Computed values

compound, space group, theory, result, experiment
MnAlF7, Pmmn, r²SCAN+U, average discharge voltage to a 1.5 V cutoff vs. Li metal 3.38 V; specific capacity Q for Li at potentials ≥ 1.5 V 499 mAh/g; ΔV/V0 after Li uptake to a lower cutoff of 1.5 V -7 %, -
InAlSe2S, Cc, r²SCAN+rVV10, theoretical density 4.40 g/cm3; energy relative to competing phases 18 meV per atom; E_coh 3.88 eV/atom, -
Mg5VO6, P-3m1, r2SCAN, theoretical density 3.96 g/cm3; energy relative to competing phases 6 meV per atom; E_coh 5.37 eV/atom, -
Cr2Ge3O9, C2/c, r2SCAN, bulk modulus K 231 GPa, -
cubic BN, -, r²SCAN+rVV10, theoretical density 3.51 g/cm3; energy relative to competing phases 22 meV per atom; E_coh 6.94 eV/atom, "density 3.49 g/cm³ (zincblende, ceramic, sintered compact), cohesive energy 6.76 eV per atom (with the zero-point energy taken out)"
Cu3GeO5, P2/m, r2SCAN, computed minimum vertical gap between the valence and conduction bands 0.60 eV, -
FeBr2, Pnnm, r²SCAN+U+rVV10, total magnetic moment per atom 0.0 μ_B/atom, "FeBr2 (P-3m1): saturation moment per atom 1.416 μB (in a saturating field, 4.2 K, magnetization above the metamagnetic transition at 3.15 T)"
CuO, I41/acd, r²SCAN+U, bulk modulus K 167 GPa, -